formula	space group	case	theory	atomic volume [Å3/atom]	expt.
intermetallic MnInAl2	Cmcm, No. 63	-	r2SCAN meta-GGA	17.4	-
niobium nitride Nb5N2	P-1, No. 2	-	r2SCAN meta-GGA	14.2	-
samarium ruthenium silicide SmRu2Si2	I4/mmm, No. 139	nonmagnetic calculation	r2SCAN meta-GGA	16.9	-
barium palladium hafnium oxide Ba2PdHfO6	Fm-3m, No. 225	-	r2SCAN meta-GGA	13.6	-
lithium copper manganese selenide LiCuMn3Se4	P3m1, No. 156	-	r2SCAN meta-GGA	21.7	-
indium zirconium titanium nitride InZr2TiN5	P63/mmc, No. 194	-	r2SCAN meta-GGA	13.6	-
intermetallic Co4NiIr5	P2/m, No. 10	-	r2SCAN meta-GGA	12.8	-
zinc nickel oxide ZnNi2O4	I41/amd, No. 141	-	r2SCAN+U	9.9	-
BaFe2GeSe6	P4/mbm, No. 127	-	r2SCAN meta-GGA	30.0	-
lanthanum iron tin germanide La2Fe4SnGe3	Amm2, No. 38	-	DFT (PBEsol)	17.7	-
manganese zinc arsenide MnZn2As2	P42/nmc, No. 137	-	r2SCAN meta-GGA	20.2	-
aluminum molybdenum oxide Al3MoO6	R-3, No. 148	-	r2SCAN meta-GGA	9.1	-
copper tin oxide Cu3Sn2O5	Cmc21, No. 36	-	HSE06+D3	11.5	-
B8 AlP	-	-	r2SCAN+rVV10	15.9	-
BaSiBi2	P-1, No. 2	-	r2SCAN meta-GGA	34.7	-
Mn4NiSiB2	I4/mcm, No. 140	-	r2SCAN meta-GGA	10.3	-
magnesium iron vanadium oxide MgFe10V6O24	C2/m, No. 12	-	r2SCAN meta-GGA	10.6	-
scandium iridium oxide ScIrO4	P21/c, No. 14	-	r2SCAN meta-GGA	11.2	-
intermetallic FeGa3	P42/mnm, No. 136	-	r2SCAN meta-GGA	15.5	volume 16.07 Å³/atom (diffraction)
YZr3O3N3	I213, No. 199	-	r2SCAN meta-GGA	13.5	-
aluminum vanadium oxide Al2VO4	Cmcm, No. 63	-	r2SCAN+U	9.6	-
silver zirconium niobium sulfide Ag3ZrNbS5	Cm, No. 8	-	r2SCAN+rVV10	20.1	-
LiAgAl2S4	I-4	-	r2SCANh	20.5	-
WSb2Se5	P1	-	r2SCAN+rVV10	26.9	-